| compound | space group | system | theory | remark | result | observed |
|---|---|---|---|---|---|---|
| trigonal Ge6SiC | P3m1, trigonal | -1.2% (0001) biaxial strain | GFN1-xTB (tight binding) | - | density of states within about 0.2 eV of the Fermi level 0.127 states/eV per atom; energy relative to the unstrained cell 3.241 meV/atom; mean in-plane stress, positive in tension -2.079 GPa | - |
| rock-salt NpS | - | - | DFT (PBEsol) | - | net moment 1.9 μB/atom | - |
| Nb2InC MAX phase | P63/mmc, hexagonal | - | DFT (PBEsol) | - | lattice constant a 3.158 Å; lattice constant c 14.33 Å; density 8.389 g/cm³; mean distance to the nearest neighbour 2.383 Å | a = 3.172, c = 14.37 Å (powder), density = 8.3 g/cm³ (theoretical density from lattice parameters) |
| rhombohedral Sn3GeSi10 | R3m, rhombohedral | - | DFT (PBEsol) | - | volume 23 Å³/atom | - |
| SrCaCd4Al4N8 | P1 | - | DD-RSH-CAM | - | theoretical band gap 1.8 eV | - |
| tetragonal Ga5As2Bi3 | I-4m2, tetragonal | - | hybrid DFT (HSE06) | - | theoretical band gap 0.0 eV | - |
| rhombohedral vanadium tungsten tantalum carbide (VWTa2C4) | R-3m, rhombohedral | - | MACE-MPA-0 (machine-learned potential) | - | shear modulus (Hill average) 166.3 GPa; Young's modulus (Hill average) 430.3 GPa; elastic constant C11 557.5 GPa; elastic constant C12 207.5 GPa; elastic constant C13 270.2 GPa; elastic constant C33 515.7 GPa | - |
| TaReTe4 | Pmmn | - | rev-vdW-DF2 | - | energy of formation -0.2 eV/atom | - |
| cubic Ir3Cd7 intermetallic | Im-3m, cubic | - | DFT (PBEsol) | - | volume 20 Å³/atom | - |
| trirutile Ta2VO6 | - | - | HISS | not the ground state | net moment 0.3 μB/atom | - |
| tetragonal Ti2SiSbTe2 | P-4m2, tetragonal | fixed Ti2SiAsTe2 cell | HSE06+D3(BJ) | - | elastic constant C33 47.65 GPa; elastic constant C44 52.63 GPa; Poisson's ratio (Hill average) 0.236 | - |
| cubic HfSi5N8 | F-43m, cubic | - | DFT-LDA | - | theoretical smallest direct gap 3.424 eV | - |
| trigonal ordered CoSe0.5S0.5 | P-3m1, trigonal | - | PBEsol+DMFT | - | largest lasting moment of a d shell in the paramagnet 0.483 μB; largest instantaneous moment of a d shell 1.486 μB; mass enhancement of the quasiparticles 1.750 | - |
| Bi2O2Te | I4/mmm | +1% uniaxial strain along [110] | DFT (r2SCAN) | - | volume 20 Å³/atom | - |
| Mg2Cd5Te7 | R3m | +0.75% biaxial strain in the (0001) plane | DFT (PBEsol) | - | mean electron mass 0.08 m_e | - |
| monoclinic ScSbSe3 | P21/m, monoclinic | -0.8% (001) biaxial strain | HSE06+D3 | - | mean electron mass 0.57 m_e | - |
| triclinic C12H12N2Te2 | P-1, triclinic | at 4 GPa | r2SCAN+D3(BJ) | - | lowest optical phonon at the zone centre (negative if imaginary) 56.27 cm⁻¹ | - |
| tetragonal Ti5Pd intermetallic | P4/mmm, tetragonal | +1.6% [001] uniaxial strain, lateral dimensions fixed | DFT (PBEsol) | - | density of states within about 0.2 eV of the Fermi level 1.257 states/eV per atom; energy relative to the unstrained cell 1.513 meV/atom; uniaxial stress, positive in tension 2.605 GPa | - |
| hexagonal zirconium tungsten nitride (ZrWN2) | P-6, hexagonal | - | MACE-MPA-0 (machine-learned potential) | without LO-TO splitting | top optical phonon 470 cm-1 | - |
| monoclinic RuCuAl4 intermetallic | C2/m, monoclinic | - | hybrid DFT (HSE06) | - | density of states within about 0.2 eV of the Fermi level 0.155 states/eV per atom | - |
| PtAg3 | Pm-3m | +2.4% shear strain between [001] and [110] | DFT (PBEsol) | - | density of states within about 0.2 eV of the Fermi level 0.291 states/eV per atom; mean Fermi velocity 8.355 10⁵ m/s; energy relative to the unstrained cell 1.697 meV/atom; shear stress 1.514 GPa | - |
| monoclinic HfPt2Se3Te3 | Cm, monoclinic | - | MS1 | - | theoretical smallest direct gap 0.533 eV | - |
| Nb3Mn5Co3Zn | P3m1 | - | PBEsol+DMFT | - | largest lasting moment of a d shell in the paramagnet 0.768 μB; largest instantaneous moment of a d shell 2.160 μB; mass enhancement of the quasiparticles 1.565 | - |
| trigonal Nb3Al2Mo4 intermetallic | P-3m1, trigonal | - | r2SCAN+rVV10 | - | theoretical band gap 0.0 eV | - |